We ran PBE on alpha-sodium hydroxide (space group Cmcm) (-3% [010] uniaxial strain) and found that its total energy per atom referenced to zero strain is 1.025 meV/atom and its uniaxial tensile stress (negative in compression) is -0.696 GPa.
We ran PBE on InGa5Sb2As4 (space group Pm) and found that its ΔH_f is -0.23 eV atom⁻¹.
We ran PBEsol on Zr2SiN4 (space group Imma) and found that its m_e* is 0.36 mₑ.
We ran PBEsol on Mn2InP3 (space group P-6m2) (9 GPa) and found that its atomic volume is 13.9 Å³/atom.
We ran r2SCAN on ordered PbZr0.5Ti0.5O3 (space group I4/m) and found that its atomic volume is 13.1 Å³/atom.
We ran LDA on Li4MoFe3P4 (space group Amm2) (-1% biaxial strain in the (100) plane) and found that its magnetic moment is 0.19 μB per atom.
We ran PBE on Pb2CGe (space group R3m) and found that its atomic volume is 26.5 Å³/atom.
When HfO (space group Fm-3m) is calculated with LDA (remark: without LO-TO splitting), the highest phonon wavenumber at q = 0 (without LO–TO splitting) is 389 cm⁻¹.
We ran PBE+D3+SOC on ordered CdSn0.5Ge0.5O3 (space group R3) (+0.5% biaxial strain parallel to (0001)) and found that its m_e* is 0.13 mₑ.
When Cu2FCl (space group P4/mmm) (4 GPa) is calculated with PBE+U, the atomic volume is 13.5 Å³/atom.
When NbWSe2S2 (space group P3m1) is calculated with LDA (remark: doubtful: it includes the strain energy of another functional's geometry), the ΔH_f is -0.93 eV atom⁻¹.
When zirconium monosilicide (space group Pm-3m) is calculated with PW91, the computed energy gap is 0.00 eV. As measured, ZrSi (phase not stated) has a band gap of 0 eV (metallic, no gap).
When TaWC2 (space group P4/mmm) (+0.75% biaxial strain parallel to (001)) is calculated with RPBE, the density of states N(E) averaged over approximately E_F ± 0.2 eV is 0.401 states/eV per atom and the Fermi velocity averaged over the Fermi surface is 8.378 10⁵ m/s.
We ran MACE-MPA-0 (machine-learned potential) on ordered Pb2CdSe2Te0.5S0.5 (space group Amm2) and found that its minimum optical phonon frequency ω_min at the Γ point (imaginary modes negative) is -61.39 cm⁻¹.
We ran r2SCAN on ScGe2TaO6 (space group Amm2) and found that its harmonic mean of the directional hole effective masses is 0.848 mₑ.
When ordered CaZr0.5Ti0.5O3 (space group P4mm) is calculated with MACE-MPA-0 (machine-learned potential) (remark: doubtful: it relaxed to a cell whose proportions differ from the given one's by over 8%), the single-crystal elastic constant C11 is 187.9 GPa, the single-crystal elastic constant C12 is 33.66 GPa, the single-crystal elastic constant C13 is 49.78 GPa, the single-crystal elastic constant C33 is 61.86 GPa and the single-crystal elastic constant C44 is -56.42 GPa.
When PtPdNi2Si4 (space group Pm) (-0.75% [010] uniaxial strain) is calculated with RPBE, the computed energy gap is 0.00 eV.
When HgZn2Sn (space group F-43m) is calculated with r2SCAN+D3(BJ), the computed energy gap is 0.00 eV.
We ran PBE on Co6GeSi5 (space group Pmm2) and found that its magnetic moment is 0.18 μB per atom.
When HfFe6Ga6 (space group Immm) (+1.5% biaxial strain parallel to (001)) is calculated with LDA, the magnetic moment is 0.73 μB per atom.
We ran PBEsol on ordered YSc1.5In0.5N3 (space group P3m1) (fixed Y2Sc3GaN6 cell) and found that its m_e* is 0.30 mₑ.
We ran r2SCAN on Ga3PAs2 (space group Cc) (+1.5% biaxial strain parallel to (010)) and found that its atomic volume is 22.4 Å³/atom.
We ran vdW-DF on PbMgSeTe (space group R3m) (remark: doubtful) and found that its m_e* is 0.24 mₑ.
We ran PBE on NaFe2O3 (space group P-3m1) (-0.75% [1-100] uniaxial strain) (remark: not the ground state) and found that its atomic volume is 10.7 Å³/atom. As measured, unstrained NaFe2O3 (P-3m1) has a volume of 10.42 Å³/atom (diffraction).
We ran LDA on WTi3O8 (space group Cm) and found that its shortest O nearest-neighbour distance is 1.872 Å and its distance from oxygen to the furthest atom in its first coordination sphere is 2.121 Å.
We ran PBEsol on ordered EuSe0.5Te0.5 (space group R-3m) (+1.6% biaxial strain parallel to (0001)) and found that its Fermi velocity averaged over the Fermi surface is 1.403 10⁵ m/s and its largest local spin magnetic moment μ_spin is 6.809 μ_B.
When CsTlTiCl6 (space group P3m1) is calculated with r2SCAN, the harmonic mean of the directional hole effective masses is 1.816 mₑ.
When diopside (calcium magnesium metasilicate) (+1% biaxial strain parallel to (001)) is calculated with r2SCAN, the m_e* is 0.45 mₑ.
We ran r2SCAN on GdYSb2 (space group R-3m) (remark: doubtful: it includes the strain energy of another functional's geometry) and found that its ΔH_f is -1.38 eV atom⁻¹.
When CuAl (space group Pm-3m) is calculated with PET-MAD-S 1.6 (machine-learned potential) (remark: doubtful: the cell is unstable against strain in DFT), the bulk modulus B_0 is 121 GPa.
We ran PBE on Sc3GaGe (space group Pm-3m) and found that its ρ_calc is 3.650 g/cc, its average nearest-neighbor distance ⟨d_NN⟩ is 2.715 Å, its a-axis lattice constant is 5.015 Å and its mean Ge-site bond distance (CN = 6) is 2.507 Å.
When ordered Sn0.25Ge0.25Si0.5O2 (space group Cmmm) (+0.8% biaxial strain parallel to (001)) is calculated with RPBE+D3, the harmonic mean of the directional hole effective masses is 1.448 mₑ.